First-principles data

- BaNb$_5$O$_8$ (P4/m): r2SCAN meta-GGA spin polarization of the current (negative for minority spin) 0.00 %, lowest Drude plasma frequency in any crystal direction 2.10 eV, maximum plasma frequency over all directions 2.71 eV, ρ × λ 42.4 10⁻¹⁶ Ω m², ρλ figure of merit along the optimum axis 36.6 10⁻¹⁶ Ω m², ρ$_{0λ}$ along the worst transport axis 46.1 10⁻¹⁶ Ω m²
- LaCrAsO$_6$ (Cc): Boltzmann equation in r2SCAN+U wave-like tunneling fraction of the lattice thermal conductivity at 300 K from the Boltzmann transport equation with r2SCAN+U 11.86 %, mode-averaged phonon linewidth normalized by frequency at 300 K in r2SCAN with a Hubbard U correction 2.4 %
- Cu$_2$MgSnTe$_4$ (I$\bar{4}$2m), temperature: 900, bands: hse06, carriers: electrons, doping: 19: strained cells' stresses (r2SCAN+rVV10) input longitudinal modulus for the AMSET calculation 76 GPa
- stannic sulfide (SnS$_2$) (Fd$\bar{3}$m): HSE06 hybrid DFT hole Fermi surface complexity factor (HSE06) 23.5, m$_h$* in the lightest direction (HSE06) 0.82 m_0, HSE06-calculated hole mass m$_h$ along the highest-mass direction 0.82 m_0, minimum same-k energy spacing between the topmost valence band and the next near the valence band maximum in HSE06 0.08 eV, assured HSE06 complexity factor for holes 23.5, assured DOS mass m$_d$* for holes from HSE06 6.74 m_0
- wurtzite-derived zinc silicon nitride: a photodiode's simulation (drift-diffusion, with HSE06's gap and AMSET on r2SCAN's bands) η × f$_{3dB}$ 0.00 GHz, quantum efficiency η at λ = 248 nm 0.00 %
- gadolinium orthosilicate (Gd$_2$SiO$_5$) (P2$_1$/c): HSE06 hybrid DFT calculated smallest direct band-gap energy E$_g$,dir 6.60 eV [experimental value: band gap 5.95 eV]
- MgHgTe$_2$ (I$\bar{4}$2d), temperature: 300: Boltzmann equation in PET-MAD, on a structure that the potential relaxed and DFT didn't average κ$_L$ at 300 K (MLIP, BTE) 1.08 W/mK, lattice thermal conductivity (LTC) along the highest-LTC direction, MLFF-based BTE, 300 K 1.08 W/mK, κ$_L$ along the lowest-κ direction at 300 K (MLIP, BTE) 1.07 W/mK, lattice thermal conductivity anisotropy ratio κ$_{max}$/κ$_{min}$ at 300 K (BTE, machine-learned potential) 1.01, mean phonon thermal conductivity κ$_{ph}$ at 300 K for isotopically pure material (Boltzmann transport, machine-learned force field) 1.09 W/mK, average phonon linewidth-to-frequency ratio at 300 K from the Boltzmann transport equation with a machine-learned interatomic potential 3.20 %
- LiFeP (P4/nmm): r2SCAN meta-GGA crystal density 3.96 g cm⁻³, E$_{compound}$ − E$_{competing}$ phases 20 meV per atom, Fermi-level density of states 0.41 per eV per atom